{"compound": "O4PaY", "space_group": "P4/mmm", "method": "r²SCAN", "atomic volume [Å3/atom]": 12.8}
{"compound": "Au2CuGeP2", "space_group": "Pc", "method": "r2SCAN+rVV10", "atomic volume [Å3/atom]": 18.2}
{"compound": "CuFr4GaTe4", "space_group": "I222", "method": "r2SCAN+rVV10", "atomic volume [Å3/atom]": 43.1}
{"compound": "As4BaCo2Nb2", "space_group": "Pmna", "method": "r2SCAN+rVV10", "atomic volume [Å3/atom]": 22.1}
{"compound": "B4S3Ti5", "space_group": "P-6m2", "method": "GGA-PBEsol", "atomic volume [Å3/atom]": 11.2}
{"compound": "CaSe2Ti", "space_group": "Pmmn", "method": "r²SCAN", "atomic volume [Å3/atom]": 22.5}
{"compound": "Mo5Y", "space_group": "P4/mmm", "method": "r²SCAN", "atomic volume [Å3/atom]": 18.0}
{"compound": "FeMoSr", "space_group": "P4/nmm", "method": "r²SCAN", "atomic volume [Å3/atom]": 27.9}
{"compound": "Ag2MnSSe3", "space_group": "Pmn2_1", "method": "r2SCAN+rVV10", "atomic volume [Å3/atom]": 22.7}
{"compound": "Ni7B", "space_group": "P63/mmc", "method": "r²SCAN", "atomic volume [Å3/atom]": 10.0}
{"compound": "florenskyite (FePTi)", "method": "r²SCAN", "atomic volume [Å3/atom]": 12.6}
{"compound": "hafnium oxide (HfO2)", "space_group": "P321", "method": "r²SCAN", "atomic volume [Å3/atom]": 12.3, "measured": "HfO2 (P21/c): volume = 11.53 Å³/atom (diffraction)"}